Simulation summary

Calculations on BaLaTi2O6 (P4/mmm) with rSCAN (remark: doubtful: it includes the strain energy of another functional's geometry) yield a ΔEf of -3.56 eV atom⁻¹. Calculations on Fe3MnPtNi7 (Pmmm) with GGA-PBEsol yield a bulk elastic modulus of 211 GPa. With HSE, we obtain for Si4CGe3 (P3m1) a calculated band gap of 0.00 eV. Calculations on V2TiReS8 (Pm) with r2SCAN+D3(BJ) (remark: doubtful: a missing or small moment may come from starting with too little spin, or none) yield a ΔEf of -1.10 eV atom⁻¹. Calculations on CdHg2S3 (Cc) with Stillinger-Weber (force field) (remark: without LO-TO splitting) yield a highest-frequency Γ mode without LO–TO splitting of 362 cm-1. Calculations on InSb (Cmcm) (at 4 GPa) with GGA-PBEsol yield a cell volume per atom of 25.1 Å^3/atom. As measured, InSb (F-43m) at ambient pressure has a volume of 34.12 Å³/atom (diffraction). With vdW-DF-C09, we obtain for RbIrAsO6 (P312) (remark: doubtful: it includes the strain energy of another functional's geometry) a ΔEf of -1.27 eV atom⁻¹. Calculations on Ru2RhCo4Ni (P4/mmm) with GGA-PBEsol yield a ΔEf of 0.13 eV atom⁻¹. With GGA-PBEsol, we obtain for Ge5Si4C (Imm2) (biaxial ε∥ = +1.5%, (001) plane) a calculated band gap of 0.00 eV. Calculations on HfSiC2 (R3m) (+2.25% uniaxial strain along [0001], other dimensions held) with HSE yield an absorption edge at α = 10 μm⁻¹ of 2.352 eV, a reflectivity at 589 nm of 31.36 %, a refractive index at 589 nm of 3.529, an extinction coefficient at 589 nm of 0.234, a refractive index at 193 nm of 2.457 and an extinction coefficient at 193 nm of 1.583. Calculations on Fe3C (P6322) (-2.25% biaxial strain in the (0001) plane, other dimensions held) with GGA-PBEsol yield a density of states within about 0.2 eV of the Fermi energy of 0.806 states/eV per atom, a spin polarization around the Fermi energy of -31.56 %, a largest single-site spin moment (m_max) of 1.702 μB, a magnetocrystalline anisotropy energy (positive for an easy axis) of 0.036 meV per atom, a MCA energy density (+ easy axis, − easy plane) of 0.627 MJ/m³ and a mL (most magnetic element) of 0.037 μB. In experiments on unstrained Fe3C (Pnma), the magnetic anisotropy constant is 0.45 MJ/m³ (298 K). With LDA, we obtain for Hf2Ir2Co2InGa (P-4m2) (biaxial ε∥ = +2%, (001) plane) a density of states within about 0.2 eV of the Fermi energy of 0.614 states/eV per atom. Calculations on dihafnium sulfide (Hf2S) (P63/mmc) (-0.8% [1-100] uniaxial strain) with r²SCAN (remark: doubtful) yield a density of states within about 0.2 eV of the Fermi energy of 0.430 states/eV per atom. With EV93, we obtain for cadmium titanate (CdTiO3) (Pnma) (+0.8% [001] uniaxial strain) an absorption edge at α = 10 μm⁻¹ of 2.720 eV, a reflectivity at 589 nm of 24.07 %, a refractive index at 589 nm of 2.927, an extinction coefficient at 589 nm of 0.000, a refractive index at 193 nm of 1.869 and an extinction coefficient at 193 nm of 1.299. With r2SCAN+D3(BJ), we obtain for C12H12S4 (P21/c) a frequency of the lowest Γ-point optical mode (negative values denote imaginary frequencies) of 18.83 cm-1. Calculations on Cd4SSe2Te (P4/mmm) (at 3 GPa) with LDA yield a density of states within about 0.2 eV of the Fermi energy of 0.247 states/eV per atom. Calculations on Ag3InSn3Bi (Pmm2) (at 4.5 GPa) with GGA-PBEsol yield a cell volume per atom of 21.7 Å^3/atom. With MS-PBEl, we obtain for FeC4O4 (Ibam) (+1% uniaxial strain along [100]) a calculated lowest direct band-gap energy E_dir of 2.652 eV. With HSE06+BSE, we obtain for ordered Na0.25Li0.75O (P-1) (P-1 ordering, 44% unlike pairs) (remark: doubtful: the cells may differ in a second way, such as a distortion that only some of them made, so their differences needn't come from the stated change) a binding energy Eb of the lowest-energy direct exciton of 3.273 eV. With HSE12s, we obtain for BeCu2GeS4 (I-4) an absorption edge at α = 10 μm⁻¹ of 3.216 eV, a reflectivity at 589 nm of 21.68 %, a refractive index at 589 nm of 2.742, an extinction coefficient at 589 nm of 0.000, a refractive index at 193 nm of 2.851 and an extinction coefficient at 193 nm of 1.156. With HISS+SOC, we obtain for Hf2WAl2Ga (C2/m) a cell volume per atom of 17.2 Å^3/atom. With HSE, we obtain for CuAl8 (I4/mmm) a cell volume per atom of 15.7 Å^3/atom. With HSE, we obtain for Mg2Si2SbPAs2 (C2) (constrained to the Cd2Si2SbPAs2 lattice) a calculated lowest direct band-gap energy E_dir of 1.678 eV. With HSE06+D3, we obtain for NOClF4 (I4cm) a calculated band gap of 3.65 eV. Calculations on Hf5ZrC2P2 (Amm2) with GGA-PBEsol yield a cell volume per atom of 15.6 Å^3/atom. Calculations on HfTi3C2N2 (Pmmm) (+1% biaxial strain in the (001) plane, other dimensions held) with MS2 yield a density of states within about 0.2 eV of the Fermi energy of 0.285 states/eV per atom. With PET-OMat-S (machine-learned potential), we obtain for FeCo4In5 (P4/mmm) a Hill shear modulus of 37.99 GPa, an E_VRH of 101.5 GPa, a C11 of 139.8 GPa, a C12 of 99.71 GPa, a C13 of 91.51 GPa and a C33 of 104.8 GPa. With GGA-PBEsol, we obtain for Ba2AlSiP (P21/m) a ΔEf of -0.63 eV atom⁻¹. With EV93, we obtain for Al6Se5S (P3m1) (-1.5% biaxial strain in the (0001) plane) an effective mass of electrons of 0.61 m₀. With optB88-vdW, we obtain for Sb2InSn (P4/mmm) (biaxial ε∥ = -2%, (001) plane) a mean in-plane stress σ∥ (positive = tensile) of -2.689 GPa. Calculations on C14H12N2O4 (P-1) (at 1.5 GPa) with TASK (remark: doubtful: the cell's symmetry or starting geometry may have kept it from a lower structure) yield a harmonic average of the effective mass of holes over crystal directions of 4.158 m₀. Calculations on copper aluminum oxide (CuAlO2) (R3m) with rigid-ion Morse (force field) yield a frequency of the lowest Γ-point optical mode (negative values denote imaginary frequencies) of 120.8 cm-1.